Computed values

* ordered Ta1.5Nb0.5WAg in Pmm2, no. 25, at a pressure of 6 GPa: MACE-MPA-0 (machine-learned potential) mean atomic volume 17 A^3/atom
* Sn3Hg3S2Te4 in P4mm, no. 99, constrained to the Pb3Sn3S2Te4 lattice: HSE06 calculated VBM–CBM gap 0.0 eV
* InCa2 in Pnma, no. 62, (001) biaxial strain, ε = -1%: PET-MAD-S 1.6 (machine-learned potential) mean atomic volume 32 A^3/atom [experiment: unstrained InCa2 (Pnma): volume 32.53 Å³/atom (diffraction)]
* NiAs-type MgSe: PBEsol mean atomic volume 20 A^3/atom
* EuCsTe2 in P63/mmc, no. 194, +2.4% strain along the [0001] axis, no transverse cell relaxation: PBEsol+SOC density of electronic states g(E) within roughly 0.2 eV on either side of the Fermi level 1.432 states/eV per atom, highest spin magnetic moment among all atomic sites 6.321 Bohr magnetons, magnitude of the largest atomic orbital magnetic moment 0.627 Bohr magnetons
* ordered Cd0.8Mg0.2S0.2Te0.8 in Cm, no. 8: HSE06 calculated minimum vertical band gap 1.685 eV
* V6GaPt in Pm-3: PBEsol mean atomic volume 13 A^3/atom
* CaK2Se2 in P-3m1, +1.6% biaxial strain in the (10-10) plane: PBEsol E_strain 1.150 meV atom⁻¹, mean biaxial stress (tension positive) 0.520 GPa
* AgF, 2D sheet, isotropic in-plane strain of +2%: LDA work function φ 7.6 eV
* PtPdY4N4 in Cmmm, no. 65: PET-OMat-S (machine-learned potential) (remark: without LO-TO splitting) maximum zone-center phonon frequency (no LO-TO splitting) 608 cm⁻¹
* InCuBr4 in C2/m, no. 12: PBE0 calculated minimum vertical band gap 2.025 eV
* TlMoOF2 in P4/mmm, no. 123, ordered P4/mmm structure: LDA (VWN) density of electronic states g(E) within roughly 0.4 eV on either side of the Fermi level 0.592 states/eV per atom, highest spin magnetic moment among all atomic sites 0.000 Bohr magnetons